compound & space group & system & theory & remark & result & experiment \\
\hline
La$_{2}$AgAl$_{7}$ & P4mm & neutral vacant Ag site (Va$_{Ag}$), 40-atom host supercell & DFT-r2SCAN & - & mean outward shift of the defect site's first shell of neighbours -0.188 Å; largest shift of a host atom 0.192 Å & - \\
AgS$_{2}$ & Pa$\bar{3}$ & (001)-oriented surface, slab thickness = 15.3 Å & HISS+SOC & doubtful & work function 5.80 eV & - \\
ZrTiGe$_{4}$O$_{12}$ & C2 & neutral vacant O site (Va$_{O}$) (site 3 of 6), 36-atom cell, chemical potentials of the pure elements & DFT-r2SCAN & - & formation energy 4.02 eV & - \\
H2PbAlO2F3 & P-1 & - & HSE12+SOC & - & calculated smallest direct gap 6.074 eV & - \\
MgCd$_{4}$Se$_{5}$ & I$\bar{4}$ & (100)-oriented surface, slab thickness = 14.4 Å & DFT-HSE06 & - & mean distance to the nearest neighbour 2.558 Å; distance between the film's outermost nuclei 14.03 Å; shortest distance between two atoms 2.442 Å & - \\
Li2NiIn & F-43m & (110) surface, 4.3 Å film & DFT-r2SCAN & - & density of states within about 0.2 eV of the Fermi level 0.440 states/eV per atom & - \\
Ta$_{4}$WMo & P4/mmm & - & PET-MAD-S 1.6 (machine-learned potential) & - & formation energy -0.12 eV per atom & - \\
FeIr$_{7}$ & I4/mmm & substitutional Mn impurity at the Fe site (Mn$_{Fe}$), 1 out of 4 & PET-OMat-S (machine-learned potential) & - & substitution energy -0.55 eV & - \\
InGaAsSb & P4mm & (110)-oriented surface, slab thickness = 10.8 Å & DFT-HSE06 & - & calculated band gap 0.00 eV & - \\
Si$_{4}$C$_{3}$Ge & Pmn2$_{1}$ & (100)-oriented surface, slab thickness = 8.0 Å & DFT-HSE06 & - & ionization energy 5.20 eV & - \\
Sc$_{4}$PdAu$_{2}$Ga & R$\bar{3}$m & neutral antisite Pd on the Sc sublattice (Pd$_{Sc}$) (14-fold site), 32-atom cell, chemical potentials of the pure elements & DFT-HSE06 & doubtful: it includes the strain energy of another functional's geometry & formation energy 0.10 eV & - \\
RuPd5GeSi2 & Amm2 & neutral Pd vacancy (site 1 of 3), 36-atom cell & DFT-r2SCAN & - & density of states within about 0.4 eV of the Fermi level 0.422 states/eV per atom & - \\
ZnSnBi$_{2}$ & I$\bar{4}$2d & substitutional Pb impurity at the Sn site (Pb$_{Sn}$), 1 out of 8 & DFT-PBEsol & - & substitution energy 0.33 eV & - \\
CsUAgSe3 & Cmcm & - & MACE-MPA-0 (machine-learned potential) & - & volume 31.7 Å³ per atom & volume 29.85 Å³/atom (153 K, diffraction) \\
Mn$_{2}$Zn$_{5}$ & C2/c & (110)-oriented surface, slab thickness = 8.6 Å & r2SCAN+rVV10 & not the ground state; doubtful & spin polarisation near the Fermi level -28.61 % & - \\
CoSe$_{2}$ & C2/m & - & DFT-r2SCAN & - & shortest distance between two atoms 2.332 Å & - \\
CaTiF$_{6}$ & C2/m & - & DFT-HSE06 & - & calculated widest gap near the Fermi level 7.065 eV; calculated gap between filled and empty levels 7.065 eV & - \\
Sc$_{6}$SnGeN & F$\bar{4}$3m & - & SCAN & - & density of states within about 0.4 eV of the Fermi level 1.010 states/eV per atom & - \\
Ca$_{2}$InBi$_{5}$ & I4/mmm & neutral antisite Ca on the Bi sublattice (Ca$_{Bi}$) (next to 6 Bi, 4 Ca and 2 In), 32-atom cell, chemical potentials of the pure elements & GAM & doubtful: it includes the strain energy of another functional's geometry & formation energy 0.20 eV & - \\
SrY$_{4}$In$_{5}$ & P4/mmm & (110)-oriented surface, slab thickness = 8.0 Å & HISS & doubtful: it includes the strain energy of another functional's geometry & surface energy 0.83 J/m² & - \\
Ta$_{2}$WSe$_{4}$Te$_{2}$ & P3m1 & substitutional P impurity at the Te site (P$_{Te}$) (site 1 of 2), 1 out of 8 & r2SCAN+rVV10 & - & substitution energy 0.25 eV & - \\
Ti5Ta2Pd & Fmm2 & neutral O interstitial, 32-atom cell & mBEEF & - & density of states within about 0.4 eV of the Fermi level 1.210 states/eV per atom & - \\
PdGeBi & C2/m & (100) surface, 17.5 Å film & DFT-PBEsol & - & density of states within about 0.2 eV of the Fermi level 0.408 states/eV per atom & - \\
CaScBi$_{2}$ & R$\bar{3}$m & substitutional Sb impurity at the Bi site (Sb$_{Bi}$), 1 out of 14 & DFT-r2SCAN & - & substitution energy -0.41 eV & - \\
YScPd2Ga2 & P-3m1 & (10-10) surface, 11.4 Å film & MS1 & doubtful: it includes the strain energy of another functional's geometry & surface energy 1.82 J/m² & - \\
Cu3AsS4 & P-43m & Se substituting for S, 1 in 16 & DFT-r2SCAN & - & density of states within about 0.4 eV of the Fermi level 0.350 states/eV per atom & - \\
Zr$_{2}$NbAu & P4/mmm & (110)-oriented surface, slab thickness = 7.3 Å & SCAN+rVV10 & - & density of states within about 0.2 eV of the Fermi level 1.249 states/eV per atom & - \\
NaTiAlTaO6 & R3 & - & RPA@r2SCAN & doubtful: it includes the strain energy of another functional's geometry & energy of mixing from NaAl2TaO6 and NaTi2TaO6 in the R-3 structure 5.660 meV/atom & - \\
Ni$_{2}$AgCuAl$_{6}$ & P3m1 & (11$\bar{2}$0)-oriented surface, slab thickness = 6.2 Å & DFT-HSE06 & - & work function 4.61 eV & - \\
LiH$_{2}$AsOF$_{6}$ & Imma & neutral vacant F site (Va$_{F}$) (site 1 of 2), 44-atom host supercell & DFT-HSE06 & doubtful: differences from other cells or methods may come from unequal k-meshes, smearings or other settings & largest spin moment on one atom 0.178 μB & - \\
CdZn$_{3}$S$_{3}$Se & Pma2 & substitutional In impurity at the Cd site (In$_{Cd}$), 1 out of 4 & PET-OMat-S+D3(BJ) (machine-learned potential) & - & substitution energy 0.66 eV & - \\
In$_{2}$S & R$\bar{3}$m & - & DFT-HSE06 & - & density of states within about 0.4 eV of the Fermi level 0.278 states/eV per atom & - \\